When CO2 (Pa-3) is measured, the volume is 14.82 Å³/atom (150 K, diffraction). carbon dioxide in C2/c, monoclinic was studied in PET-OMat-S (machine-learned potential), where its V/N equals 8.0 Å3/atom.

MoHf₃C₄ in R3̄m, rhombohedral (under biaxial strain of +0.75% in the (0001) plane) was studied in GGA-PBEsol, where its V/N equals 11.7 Å3/atom.

Within PET-OMAD-S (machine-learned potential), HfWO5 in I4mm (at 10 GPa) is found to have a V/N of 17.3 Å3/atom.

Sn₂C₃Si₃ in P3m1, trigonal was studied in MACE-MPA-0 (machine-learned potential), where its V/N equals 16.1 Å3/atom.

When unstrained ZrN (Fm-3m) is measured, the volume is 11.99 Å³/atom (diffraction). Within GGA-PBE, zirconium mononitride in P6₃/mmc, hexagonal (under biaxial strain of -4.5% in the (0001) plane) is found to have a V/N of 11.3 Å3/atom.

As measured, AgTh2 (I4/mcm) has a volume of 28.06 Å³/atom (diffraction). AgTh₂ in I4/mcm, tetragonal was studied in GGA-PBEsol, where its V/N equals 26.8 Å3/atom.

Na₂FBr in Pmmn, orthorhombic (under biaxial strain of -1.6% in the (100) plane) was studied in CHGNet 0.3.0 (machine-learned potential), where its V/N equals 20.1 Å3/atom.

Ba2LaTaO6 in R-3 was studied in MACE-MPA-0+D3(BJ) (machine-learned potential), where its V/N equals 16.3 Å3/atom.

Within GGA-PBE, ordered Hf₀.₅Zr₀.₅O₂ in P4̄m2, tetragonal (uniaxial [001] strain of +0.8%) is found to have a V/N of 11.5 Å3/atom.

In the lab, unstrained Ge (Fd-3m) shows a volume of 22.64 Å³/atom (298 K, diffraction). 4H-Ge in P63/mmc (-4.5% biaxial strain in the (0001) plane) was studied in GGA-PBEsol, where its V/N equals 21.5 Å3/atom.

Within rigid-ion Morse (force field), Sn3SiO8 in Pmmm is found to have a V/N of 11.1 Å3/atom.

AlZnRe₂Mo₂ in Cm, monoclinic was studied in PET-OMAD-S (machine-learned potential), where its V/N equals 14.5 Å3/atom.

Within GGA-PBEsol, ordered Mg₀.₇₅Zn₀.₂₅O in C2/m, monoclinic (under biaxial strain of -1.2% in the (001) plane) is found to have a V/N of 9.3 Å3/atom.

Pt₂RuMo₃Si₃ in P3m1, trigonal was studied in GGA-PBE, where its V/N equals 16.9 Å3/atom.

ordered InGa₀.₅Al₀.₅O₃ in R3, rhombohedral was studied in GGA-PBEsol, where its V/N equals 10.6 Å3/atom.

Sb2FeAlO6 in C2/m was studied in SevenNet-0 (machine-learned potential), where its V/N equals 11.9 Å3/atom.